Computed values

Gd2CoGa3 [P6/mmm] by DFT-r2SCAN -> shear modulus 56 GPa, Young's modulus 137 GPa
LaGdAu2Ge2 [P3m1] by DFT-r2SCAN -> shear modulus 44.7 GPa, Young's modulus 115 GPa
Mg2PN3 [Cmc21] by DFT-PBE -> shear modulus 86 GPa, Young's modulus 217 GPa
Co4Cr16O39 [Pmm2] by r2SCAN+U -> shear modulus 111 GPa
diyttrium triselenide [Fddd] by DFT-r2SCAN -> shear modulus 28 GPa, Young's modulus 70 GPa
MgB2C2 [Imm2] by DFT-r2SCAN -> shear modulus 110.2 GPa, Young's modulus 269 GPa
Sc2UHfN4 [I4/mmm] by DFT-r2SCAN -> shear modulus 145 GPa, Young's modulus 356 GPa
MgPtGe [Pnma], no spin by DFT-r2SCAN -> shear modulus 30 GPa, Young's modulus 82 GPa
CoWN2 [P63/mmc] by DFT-r2SCAN -> shear modulus 149.4 GPa, Young's modulus 382 GPa
Li2B2Se5 [Cmcm] by DFT-PBE -> shear modulus 5.9 GPa, Young's modulus 16 GPa
KNd(SO4)2 [P-1] by r2SCAN+rVV10 -> shear modulus 30 GPa, Young's modulus 77 GPa
δ-aluminium oxide hydroxide [Pmn2_1] by DFT-r2SCAN -> shear modulus 147 GPa, Young's modulus 344 GPa [expt.: shear modulus 145.2 GPa (single crystal, Brillouin scattering)]
UO3 [P63/mmc], no spin by r2SCAN+U -> shear modulus 50.4 GPa, Young's modulus 138 GPa
La3InB [Pm-3m] by DFT-r2SCAN -> shear modulus 25 GPa, Young's modulus 63 GPa
TaNi6In [P4/mmm] by DFT-r2SCAN -> shear modulus 100 GPa, Young's modulus 258 GPa
TmScPt6B2 [P4mm] by DFT-PBE -> shear modulus 47.4 GPa, Young's modulus 131 GPa
Ta2Co [I4/mcm] by DFT-r2SCAN -> shear modulus 82.4 GPa, Young's modulus 222 GPa
Au4In3Sn5 [P-4m2] by DFT-r2SCAN -> shear modulus 13 GPa, Young's modulus 37 GPa
Ga3IrSe3 [R3m] by r2SCAN+rVV10 -> shear modulus 44 GPa, Young's modulus 113 GPa
lithium metatitanate [P3_112] by DFT-r2SCAN -> shear modulus 104.5 GPa, Young's modulus 253 GPa
Li4PtCdGe2 [R3m] by DFT-r2SCAN -> shear modulus 34 GPa, Young's modulus 87 GPa
W5FeB4 [P4/m] by DFT-PBE -> shear modulus 180 GPa, Young's modulus 456 GPa
Tl2HgO2 [C2/m] by r2SCAN+rVV10 -> shear modulus 10.3 GPa, Young's modulus 26.9 GPa
dinickel silicide [P-62m] by DFT-PBE -> shear modulus 68.4 GPa, Young's modulus 184 GPa [expt.: Ni2Si (Pnma): Young's modulus 160.88 GPa]
alpha-GeSe [Pnma] by r2SCAN+rVV10 -> shear modulus 20 GPa, Young's modulus 49 GPa
TlLaHf2S6 [Pmn2_1] by r2SCAN+rVV10 -> shear modulus 38 GPa, Young's modulus 99 GPa
TaSiSb [P4/nmm] by DFT-r2SCAN -> shear modulus 104 GPa, Young's modulus 252 GPa
BaBe2N2 [I4/mcm] by r2SCAN+rVV10 -> shear modulus 65 GPa, Young's modulus 162 GPa
LiNbCo2H6 [Fm-3m] by DFT-r2SCAN -> shear modulus 44 GPa, Young's modulus 121 GPa
LiPt2AlO6 [C2/m] by r2SCAN+rVV10 -> shear modulus 49 GPa, Young's modulus 122 GPa
Ir3PbBi2 [P6/mmm] by DFT-r2SCAN -> shear modulus 22 GPa, Young's modulus 63 GPa
RbLiMnTe2 [I-4m2] by r2SCAN+rVV10 -> shear modulus 13.4 GPa, Young's modulus 34 GPa